When a sheet of SnO is calculated with PBE, the electron affinity is 2.81 eV.

When ordered Sn0.75Ge0.25O2 (I-42m, #121) (under biaxial strain of -1.2% in the (001) plane) is calculated with r²SCAN, the calculated lowest direct band-gap energy E_dir is 1.904 eV.

We ran PBE0@PBE on ordered Hf0.25Zr0.75O2 (P-4m2, #115) (under biaxial strain of +3% in the (001) plane) and found that its calculated bandgap energy is 6.27 eV.

We ran PET-OMat-S (machine-learned potential) on Al3RuTi4 (Im-3m, #229) and found that its formation energy is -0.38 eV atom⁻¹.

When SnGe3Si2N8 (Pm) is calculated with HSE06@PBE, the calculated bandgap energy is 3.65 eV.

We ran r²SCAN+D3(BJ) on AlAs2B4N3 (Cm, #8) and found that its effective mass of electrons is 0.55 m_e.

We ran MACE-MPA-0 (machine-learned potential) on HgN2Si (P3m1, #156) (+2.4% (11-20) biaxial strain, out-of-plane dimension fixed) and found that its strain energy is 18.34 meV atom⁻¹ and its mean in-plane normal stress in the tension-positive convention is 9.195 GPa.

When Cd2HgMg2Te6Zn (C2, #5) is calculated with B3LYP, the calculated bandgap energy is 1.97 eV.

We ran PBE on CdGeN2 (P3m1, #156) (under biaxial strain of +1% in the (0001) plane) (remark: doubtful) and found that its min. Ge–1NN distance is 1.789 Å and its longest Ge bond length in the first coordination shell is 1.789 Å.

When Co2Ni2RuSi10 (R-3m, #166) is calculated with SevenNet-l3i5 (machine-learned potential), the incompressibility is 170 GPa.

When D023 Al3Zr (I4/mmm, #139) (under biaxial strain of +4.5% in the (001) plane) is calculated with PBE, the near-Fermi-level density of states (DOS, window half-width ≈ 0.2 eV) is 0.337 states/eV per atom, the strain energy is 48.59 meV atom⁻¹ and the mean in-plane normal stress in the tension-positive convention is 8.974 GPa.

We ran optB88-vdW on ZrHfSi2 (Pmmm) and found that its near-Fermi-level density of states (DOS, window half-width ≈ 0.2 eV) is 0.415 states/eV per atom and its mean magnitude of the group velocity on the Fermi surface is 4.474 10⁵ m/s.

We ran rev-vdW-DF2 on ReS4Sn (P3m1, #156) (pressure: 1 GPa) and found that its near-Fermi-level density of states (DOS, window half-width ≈ 0.2 eV) is 0.437 states/eV per atom, its spin polarisation near the Fermi level is 72.18 % and its largest local spin magnetic moment μ_spin is 0.766 μ_B.

When GaIn2N4Y (Pm, #6) is calculated with MACE-MPA-0 (machine-learned potential), the formation energy is -0.43 eV atom⁻¹.

We ran r²SCAN on IrNiGeSi (Pmc21) (+3.6% uniaxial strain along [001]) and found that its average volume per atom is 13.9 Å^3/atom.

When Co2MnNi (Pmma, #51) (uniaxial strain ∥ [010]: +2%) is calculated with PET-OMat-S (machine-learned potential), the average volume per atom is 11.1 Å^3/atom.

When A15 Mo3Si (Pm-3n) is calculated with PBEsol, the unit-cell parameter a is 4.865 Å, the theoretical density is 9.115 g/cm³, the average nearest-neighbor distance is 2.504 Å, the min. Mo–1NN distance is 2.432 Å and the longest Mo bond length in the first coordination shell is 2.979 Å. In experiments on it, a = 4.89 Å (cubic) and the density is 8.97 g/cm³ (A15, X-ray).

We ran LDA on Al2C2Nb3Zr (P3m1, #156) (pressure: 6 GPa) and found that its near-Fermi-level density of states (DOS, window half-width ≈ 0.2 eV) is 0.385 states/eV per atom.

We ran PBE on NiPtSi (F-43m, #216) (pressure: 5 GPa) and found that its unit-cell parameter a is 5.566 Å, its theoretical density is 10.86 g/cm³, its average nearest-neighbor distance is 2.410 Å, its min. Si–1NN distance is 2.410 Å, its longest Si bond length in the first coordination shell is 2.410 Å and its volumetric strain is -2.683 %.

When CdMn2O4 (Fddd, #70) is calculated with HSEsol, the magnetic moment per atom is 0.00 μB/atom.

We ran PBEsol on BaPPt (P213, #198) (uniaxial strain ∥ [111]: +1.5%) and found that its average volume per atom is 23.3 Å^3/atom.

When Al5BN6 (P3m1, #156) (pressure: 2.5 GPa) is calculated with r²SCAN+rVV10, the effective mass of electrons is 0.37 m_e.

We ran PBEsol on TaMo3 (Pm-3n) and found that its unit-cell parameter a is 5.059 Å, its theoretical density is 12.02 g/cm³ and its average nearest-neighbor distance is 2.604 Å.

We ran HSE06 on ScGaAl2N4 (P-42m) (at 10 GPa) and found that its calculated bandgap energy is 4.42 eV.

When In3P2Sb (I-4m2, #119) (under biaxial strain of -0.5% in the (110) plane) is calculated with r²SCAN, the minimum optical phonon frequency ω_min at the Γ point (imaginary modes negative) is 44.94 cm-1.

We ran MACE-MPA-0 (machine-learned potential) on GeS2 (P42/mnm, #136) and found that its average volume per atom is 20.9 Å^3/atom. Experimentally, GeS2 (I-42d) has a volume of 22.88 Å³/atom (diffraction).

When WRe2 (Fmmm) is calculated with r²SCAN, the minimum optical phonon frequency ω_min at the Γ point (imaginary modes negative) is 34.94 cm-1.

We ran PBEsol on Cl6CsGe2K (P4/mmm, #123) (pressure: 1.5 GPa) and found that its average volume per atom is 26.4 Å^3/atom.

We ran PBE+D3(BJ) on AuCl4Ga (C2/m, #12) and found that its effective mass of electrons is 0.44 m_e.

When AgCoAl2 (R3m) is calculated with EAM (force field), the average volume per atom is 15.3 Å^3/atom.

When HAsSe3 (R-3) is calculated with r²SCAN, the near-Fermi-level density of states (DOS, window half-width ≈ 0.2 eV) is 0.458 states/eV per atom.

When MnP (Pnma, #62) is calculated with PBEsol (remark: doubtful: the cells may be in different spin or electronic states, so their differences needn't come from the stated change), the near-Fermi-level density of states (DOS, window half-width ≈ 0.2 eV) is 1.070 states/eV per atom.